compound  space group  case  experimental value  functional  remark  result
CoAg2Ba2O2Se2  I4/mmm, tetragonal  -  -  r2SCAN+SOC  -  net moment 0.30 μB per atom
LiAu intermetallic  P4/nmm, tetragonal  4 + 4 superlattice  -  vdW-DF2  -  calculated band gap 0.00 eV
ZrMoSi (zirconium molybdenum silicide)  Fmmm, orthorhombic  -  -  hybrid DFT (HSE06)  -  energy of formation -0.54 eV per atom
Ti3NbC2Si2  Pmm2, orthorhombic  -  -  DFT (PBEsol)  -  calculated band gap 0.00 eV
LiSc2NbO6 (lithium scandium niobium oxide)  R3, rhombohedral  +1.5% biaxial strain in the (0001) plane  -  hybrid DFT (HSE06)  -  lattice constant a 5.350 Å; lattice constant c 14.29 Å; density 4.019 g/cm³; mean distance to the nearest neighbour 1.997 Å; shortest distance from O to its first shell of neighbours 1.909 Å; longest distance from O to its first shell of neighbours 2.221 Å
GaInAsBi  P3m1, trigonal  on the lattice of GaInAsSb  -  DFT (PBEsol)  without LO-TO splitting  top optical phonon 254 cm⁻¹
In6As2SeS3  C2  -  -  DFT (r2SCAN)  -  density of states within about 0.4 eV of the Fermi level 0.260 states/eV per atom; shear modulus (Hill average) 32.08 GPa; Young's modulus (Hill average) 82.67 GPa; highest zone-centre vibration of the computed cell 205.6 cm⁻¹; Poisson's ratio (Hill average) 0.288; longitudinal speed of sound in a polycrystal 4.196 km/s
chi-Co3W  -  -1% biaxial strain in the (0001) plane  unstrained Co3W (P63/mmc): volume = 11.69 Å³/atom (diffraction)  EAM (force field)  -  volume 12.0 Å³ per atom
Pb2Bi2STe4  R3m  -  -  DFT (r2SCAN)  doubtful: it includes the strain energy of another functional's geometry  energy of formation -0.35 eV per atom
Be4SeO7  F-43m, cubic  -  -  B1WC  -  calculated band gap 1.70 eV
Ag2ZnPbSe4 (silver zinc lead selenide)  I-4, tetragonal  on the lattice of Ag2ZnPbS4  -  hybrid DFT (HSE06)  -  calculated smallest direct gap 0.430 eV
Ge3Se4O2  P1, triclinic  +2.4% biaxial strain in the (010) plane, other dimensions held  -  DD-r2SCANH  -  calculated smallest direct gap 2.664 eV
NaIrF6  R-3m  -  -  hybrid DFT (HSE06)  -  net moment 0.25 μB per atom
Na4H4TeSSe2  Cm, monoclinic  -  -  hybrid DFT (HSE06)  -  calculated band gap 3.52 eV
Ag2MgSiSe4  I-4, tetragonal  -  -  PET-OMat-S (machine-learned potential)  -  volume 25.8 Å³ per atom
Ca2Ni3 intermetallic  P-3m1, trigonal  on the lattice of Sr2Ni3  -  DFT (PBEsol)  -  density of states within about 0.2 eV of the Fermi level 0.945 states/eV per atom
AsP3Te6  Cm, monoclinic  -  -  HSE06+D3(BJ)  -  volume 25.0 Å³ per atom
Ca2Pt3Si  R-3m  -  -  MACE-MPA-0 (machine-learned potential)  -  lowest optical phonon at the zone centre (negative if imaginary) 76.46 cm⁻¹
Ag2Ba4AsP  P2/m, monoclinic  -  -  PET-MAD-S 1.6 (machine-learned potential)  -  energy of formation -0.83 eV per atom
VCo2Zn intermetallic  P4/mmm, tetragonal  +1.5% shear strain between [110] and [001]  -  hybrid DFT (HSE06)  without LO-TO splitting  top optical phonon 284 cm⁻¹
CrB-type YGe  Cmcm, orthorhombic  -3.6% uniaxial strain along [100]  -  PET-OMat-S (machine-learned potential)  -  energy relative to the unstrained cell 9.576 meV/atom; uniaxial stress, positive in tension -3.542 GPa
TiAg2 intermetallic  P4/nmm, tetragonal  -  -  DFT (PBEsol)  -  shear modulus (Hill average) 36.22 GPa; Young's modulus (Hill average) 98.69 GPa; elastic constant C11 194.8 GPa; elastic constant C12 60.04 GPa; elastic constant C13 106.8 GPa; elastic constant C33 138.7 GPa
Pd2In3 intermetallic  P-3m1, trigonal  -2% uniaxial strain along [11-20]  -  TASK  -  density of states within about 0.2 eV of the Fermi level 0.255 states/eV per atom
Ru2NiAl3 intermetallic  P4/mmm, tetragonal  -  -  DFT (r2SCAN)  -  lowest optical phonon at the zone centre (negative if imaginary) 126.8 cm⁻¹
YScZn2 intermetallic  P4/mmm, tetragonal  -  -  r2SCAN+D3(BJ)  -  density of states within about 0.2 eV of the Fermi level 0.785 states/eV per atom; mean Fermi velocity 3.091 10⁵ m/s; Drude plasma energy (mean over directions) 3.872 eV; Drude plasma energy (in the basal plane) 4.349 eV; Drude plasma energy (along c) 2.675 eV; resistivity times mean free path, ρλ (mean over directions) 13.71 10⁻¹⁶ Ω m²
Ta2SiC  P6_3/mmc, hexagonal  -  -  rev-vdW-DF2  -  calculated band gap 0.00 eV
CdHgS2  R3m  -  -  DFT (r2SCAN)  -  lowest optical phonon at the zone centre (negative if imaginary) 20.33 cm⁻¹
In2S2Te  I4_1md, tetragonal  -  -  DFT (PBEsol)  -  energy of formation -0.46 eV per atom
YRhAuCu intermetallic  Pmmm, orthorhombic  -  -  MACE-MPA-0 (machine-learned potential)  -  energy of formation -0.52 eV per atom
Ba10SrLa intermetallic  I4/mmm, tetragonal  -  -  MACE-MPA-0 (machine-learned potential)  -  lowest optical phonon at the zone centre (negative if imaginary) 29.83 cm⁻¹
half-Heusler BiRhZr  -  -  -  TASK  -  calculated smallest direct gap 1.545 eV
HfTe  P-6m2  at 4 GPa  -  hybrid DFT (HSE06)  -  volume 22.4 Å³ per atom